Within AM05, Mn₂ZnO₄ in I4₁/amd is found to have a unit-cell edge length a of 5.673 Å and a unit-cell edge length c of 9.262 Å. In the lab, it shows a = 8.087 Å (tetragonally distorted spinel, 298 K, face-centred pseudo-cubic cell).

Within LAK, CsCl-type InPd is found to have a unit-cell edge length a of 3.344 Å. Experiment gives InPd (Pm-3m) a = 3.22 Å (CsCl type).

Within optB88-vdW, Ru₃Ba₄O₁₀ in Cmce is found to have a unit-cell edge length a of 5.782 Å, a b-axis lattice constant of 13.308 Å and a unit-cell edge length c of 13.117 Å. Experiment gives it a = 5.776, b = 13.271, c = 13.083 Å (single crystal, 295 K, single-crystal X-ray diffraction, on the paper's own axes).

Within r2SCANh, half-Heusler SnNiTi is found to have a unit-cell edge length a of 5.885 Å. When it is measured, a = 5.937 Å (diffraction).

double perovskite NbInCa₂O₆ was studied in B3LYP, where its unit-cell edge length a equals 5.555 Å, its b-axis lattice constant equals 5.754 Å, its unit-cell edge length c equals 9.733 Å and its interaxial angle β equals 124.93 deg.

double perovskite AgTlCs₂Br₆ was studied in HSEsol, where its unit-cell edge length a equals 11.014 Å. When it is measured, a = 11.08 Å.

Within HSE06, Dy₂Ba₃P₄S₁₆ in Pbcn is found to have a unit-cell edge length a of 19.328 Å, a b-axis lattice constant of 10.389 Å and a unit-cell edge length c of 12.727 Å. When Dy2Ba3P4S16 (Pbcn) is measured, a = 19.112, b = 10.265, c = 12.602 Å (293 K, diffraction, on the paper's own axes).

Within vdW-DF3-opt2, KSb in P2₁/c is found to have a unit-cell edge length a of 7.143 Å, a b-axis lattice constant of 6.941 Å, a unit-cell edge length c of 13.327 Å and an interaxial angle β of 115.19 deg. Experimentally, it has a = 7.156, b = 6.917, c = 13.355 Å (diffraction, on the paper's own axes).

Within HSE06+D3, Co₂ZnO₄ in Fd-3m is found to have a unit-cell edge length a of 8.006 Å. As measured, Co2ZnO4 (Fd-3m) has a = 8.047 Å (spinel).

Within optB88-vdW, Bi₃O₄Cl in C2/c is found to have a unit-cell edge length a of 19.387 Å, a b-axis lattice constant of 5.720 Å, a unit-cell edge length c of 5.729 Å and an interaxial angle β of 106.98 deg.

Yb in Fm-3m was studied in revPBE, where its unit-cell edge length a equals 5.327 Å. Measurements on it find a = 5.46 Å (fcc, 298 K).

B2 ScRu in Pm-3m was studied in SCAN, where its unit-cell edge length a equals 3.186 Å. Measurements on it find a = 3.203 Å (CsCl type).

Within rVV10, half-Heusler BiPdEr is found to have a unit-cell edge length a of 6.744 Å. In experiments on it, a = 6.595 Å (300 K, powder X-ray diffraction).

Within AM05, bismuthinite (Bi₂S₃) in Pnma is found to have a unit-cell edge length a of 11.449 Å, a b-axis lattice constant of 3.968 Å and a unit-cell edge length c of 11.017 Å. In the lab, it shows a = 11.322 Å (powder X-ray diffraction, on the paper's own axes).

TlCr5Se8 in C2/m was studied in r2SCAN, where its unit-cell edge length a equals 18.949 Å, its b-axis lattice constant equals 3.665 Å, its unit-cell edge length c equals 9.089 Å and its interaxial angle β equals 105.32 deg. As measured, TlCr5Se8 (C2/m) has a = 18.699, b = 3.594, c = 8.942 Å (diffraction, on the paper's own axes).

rutile-type OsO₂ was studied in BEEF-vdW, where its unit-cell edge length a equals 4.529 Å and its unit-cell edge length c equals 3.226 Å. Measurements on OsO2 (P42/mnm) find a = 4.51, c = 3.19 Å (tetragonal).